HfZrTi2N4 [Pmmm] by PET-MAD-S 1.6 (machine-learned potential) -> bulk elastic modulus 239 GPa
SnGeSi6 [No. 111] by DFT (r2SCAN) -> bulk elastic modulus 84 GPa
WTiC [No. 109] by SevenNet-l3i5 (machine-learned potential) (remark: doubtful: it relaxed to a cell whose proportions differ from the given one's by over 8%) -> bulk elastic modulus 224 GPa
tetragonal CdCu2GeSe4 by DFT (PBEsol) -> bulk elastic modulus 66 GPa
Ga2SbSe4 [No. 87] by PET-OMAD-S (machine-learned potential) -> bulk elastic modulus 23 GPa
Sn2Cd2NAs3 [No. 5] by PET-OMat-S+D3(BJ) (machine-learned potential) -> bulk elastic modulus 61 GPa
Pt2IBr3 [No. 1] by DFT (PBEsol) -> bulk elastic modulus 11 GPa
CdIn2SiP4 [I-42m] by DFT (PBEsol) -> bulk elastic modulus 74 GPa
SnAlCaH [No. 156] by PET-OMat-S+D3(BJ) (machine-learned potential) -> bulk elastic modulus 46 GPa
SnCuAu2 [No. 160] by PET-OMAD-S (machine-learned potential) -> bulk elastic modulus 100 GPa
CaP2N4 [No. 9] by PET-OMat-S (machine-learned potential) -> bulk elastic modulus 105 GPa
Ru2BaGeAs [No. 107] by DFT (PBEsol) -> bulk elastic modulus 78 GPa
GeTi2SiSb2 [No. 115] by DFT (PBEsol) -> bulk elastic modulus 116 GPa
YLaRbKTe3S [No. 6] by DFT (PBEsol) -> bulk elastic modulus 29 GPa
PdSrSb [No. 187] by DFT (LDA) -> bulk elastic modulus 66 GPa
antiperovskite Sc3AlC [Pm-3m] by DFT (r2SCAN) -> bulk elastic modulus 106 GPa
SnPtNb6 [No. 200] by DFT (PBEsol) -> bulk elastic modulus 196 GPa
magnesite (MgCO3) by DFT (PBEsol) -> bulk elastic modulus 114 GPa [experiment: bulk modulus = 107 GPa (calcite structure, powder, 300 K, high-pressure energy-dispersive XRD)]
CoNbSi [No. 129] by hybrid DFT (HSE06) -> bulk elastic modulus 237 GPa
Cr7V [No. 139] by PET-OMat-S (machine-learned potential) -> bulk elastic modulus 216 GPa
ZnNi2Pt [No. 119] by DFT (PBEsol) -> bulk elastic modulus 211 GPa
GaIn3YN5 [No. 160] by DFT (PBEsol) -> bulk elastic modulus 135 GPa
Cu2Ta3ZrHf2 [No. 107] by DFT (PBEsol) (remark: doubtful: it relaxed to a cell whose proportions differ from the given one's by over 8%) -> bulk elastic modulus 151 GPa
RbFeSe2 [I-4m2] by DFT (r2SCAN) (remark: not the ground state; doubtful: it relaxed to a cell whose proportions differ from the given one's by over 8%) -> bulk elastic modulus 32 GPa
Ru2Ni3Ag [P4/mmm] by HSE12s -> bulk elastic modulus 206 GPa
RhIr7 [No. 225] by DFT (PBEsol) -> bulk elastic modulus 377 GPa
In4GaN5 [Imm2] by GFN1-xTB (tight binding) -> bulk elastic modulus 80 GPa
Zn2Hg2MgTe5 [No. 160] by DFT (PBEsol) -> bulk elastic modulus 43 GPa
HgZnS2 [No. 122] by Stillinger-Weber (force field) -> bulk elastic modulus 75 GPa
FeCrB2 [No. 38] by SevenNet-l3i5 (machine-learned potential) -> bulk elastic modulus 247 GPa
CuHfP [No. 187] by MACE-MPA-0 (machine-learned potential) -> bulk elastic modulus 170 GPa
In3Ga2P4As [Imm2] by DFT (PBEsol) -> bulk elastic modulus 70 GPa